DFT (r2SCAN) run on Co3InN [Pm-3m] finished: lattice constant a = 3.821 Å, density = 9.095 g/cm³, mean distance to the nearest neighbour = 2.069 Å, mean distance from N to its 6 nearest neighbours = 1.911 Å; vs expt.: a = 3.854 Å (powder diffraction)